Calculated properties

Mn4FeNi3 (Fmm2); MACE-MPA-0 (machine-learned potential); atomic volume 11.1 A^3/atom
F6INa (R-3); r2SCAN+D3(BJ)-ATM; atomic volume 13.7 A^3/atom
NaNbTe2 (P-6m2); DFT-PBEsol; atomic volume 24.9 A^3/atom
In2O6Zn3 (R3m), +3% biaxial strain in the (0001) plane; PET-OMAD-S (machine-learned potential); atomic volume 13.1 A^3/atom
MgAl (Cmcm); DFT-r2SCAN; atomic volume 19.2 A^3/atom
BeCdSe2 (P-4m2), +1% biaxial strain in the (001) plane; WC; atomic volume 22.2 A^3/atom
AlFeGa (Fdd2); r2SCAN+rVV10; atomic volume 12.5 A^3/atom
WGe2 (I4/mmm), +2% biaxial strain in the (001) plane; SevenNet-l3i5 (machine-learned potential); atomic volume 15.9 A^3/atom
TaMn4Ru (F-43m), +1% biaxial strain in the (111) plane; MACE-MPA-0 (machine-learned potential); atomic volume 12.6 A^3/atom
BaPdSi2Sn (I4mm); OFR2; atomic volume 22.0 A^3/atom
ordered Si0.375Ge0.625 (Amm2); PET-OMat-S (machine-learned potential); atomic volume 22.4 A^3/atom
CdP2Si chalcopyrite; DFT (LDA); atomic volume 20.6 A^3/atom
BiClI5In2K (P1); HISS; atomic volume 45.6 A^3/atom
CuO (Fm-3m); r2SCAN+rVV10; atomic volume 9.1 A^3/atom; vs lab value: CuO (C2/c): volume = 10.13 Å³/atom (diffraction)
Cu4Ga2NiPt5 (C2/m); DFT-PBEsol; atomic volume 13.2 A^3/atom
N3Na (R-3m), started as R-3m; WC; atomic volume 14.6 A^3/atom